Simulation summary

1. RbPrO2 [R-3m]: r²SCAN a-axis lattice thermal conductivity at 300 K (r2SCAN, phonon BTE) 6.61 W/mK, lattice contribution to the thermal conductivity along b at 300 K (Boltzmann transport, r2SCAN meta-GGA) 6.61 W/mK, lattice thermal conductivity along the c axis at 300 K (BTE, r2SCAN) 2.80 W/mK, phonon mean free path at 50% cumulative lattice thermal conductivity at 300 K (BTE, r2SCAN) 12.9 nm, directionally averaged lattice thermal conductivity κl at 300 K for a monoisotopic composition (Peierls–Boltzmann equation, r2SCAN) 5.36 W/mK, Γ_4ph/Γ_total of heat-carrying phonons at 300 K (r2SCAN, BTE) 14.0 %
2. BaSb2O6 [No. 162]: PBE0 average volume per atom 15.8 Å³ per atom [measured: volume 15.59 Å³/atom (294 K, diffraction)]
3. Rh3ZrB [No. 221], (211) slab: r²SCAN γ_surf 2.38 J m-2
4. IrMn2 [No. 65]: r²SCAN average volume per atom 13.8 Å³ per atom
5. Nb2Pm3N6 [No. 139], (101) slab: r²SCAN γ_surf 1.31 J m-2
6. HgLa4Te3 [No. 221]: r2SCAN+rVV10 formation energy from the elements -1.53 eV atom⁻¹
7. CsSb2S4 [No. 2]: HSE06, on the structure from r2SCAN+rVV10 HSE06 electronic dielectric constant 6.64
8. ZrHf4N5 [No. 87]: PBEsol ρph(300 K) along the most conductive axis 11.15 micro-ohm cm, resistivity anisotropy ρ_max/ρ_min 1.18, ρph(77 K) from Ziman's resistivity formula 1.44 micro-ohm cm, phonon-limited (1/ρ)(dρ/dT) at T = 300 K 0.422 % per K, electron momentum relaxation time at 300 K (Drude model) 5.7 fs, plasma frequency (PBEsol) 8.29 eV
9. Th5BS4 [No. 87]: r²SCAN density 9.22 g/cm^3, decomposition energy ΔEd (compound minus competing phases) 9 meV atom⁻¹, crystal binding energy relative to isolated atoms 6.51 eV atom⁻¹, density of states at the Fermi energy 0.50 per eV per atom
10. CuIr3 [No. 221]: revTPSS average volume per atom 13.5 Å³ per atom
11. Ga4CdBaO8 [No. 162]: r2SCANh high-frequency dielectric constant ε∞ 3.47, lowest zone-centre optical mode frequency 44 cm-1, wavenumber of the highest vibrational mode at the Brillouin zone center with TO–LO splitting 898 cm-1
12. C49 ZrSi2, (021) slab: r²SCAN γ_surf 1.44 J m-2
13. Y3BiSe2 [P-3m1]: r²SCAN average volume per atom 26.3 Å³ per atom
14. BaPd2Zn2 [I4/mmm], spin-orbit: if heavy: r²SCAN ρph(300 K) along the best-conducting direction (r2SCAN, SOC-corrected where applicable) 10.84 micro-ohm cm, ρ_max/ρ_min over directions (r2SCAN, SOC-corrected where applicable) 2.38, phonon-limited resistivity at 77 K from the Ziman formula (r2SCAN, including any spin-orbit correction) 2.81 micro-ohm cm, phonon-limited (1/ρ)(dρ/dT) at T = 300 K 0.345 % per K, r2SCAN Drude scattering time τ of electrons at 300 K, including any SOC correction 16.8 fs, ωp (r2SCAN + SOC correction, if any) 4.66 eV
15. Zn3Mg2Sr [No. 65]: r²SCAN density 4.28 g/cm^3, decomposition energy ΔEd (compound minus competing phases) 0 meV atom⁻¹, crystal binding energy relative to isolated atoms 1.80 eV atom⁻¹, density of states at the Fermi energy 0.37 per eV per atom
16. AlZn2CuS4 [No. 121], temperature: 300, carriers: electrons, doping: 19: r2SCAN's bands with HSE06's correction to the gap (without spin-orbit coupling) computed electronic band gap of the bands employed 3.14 eV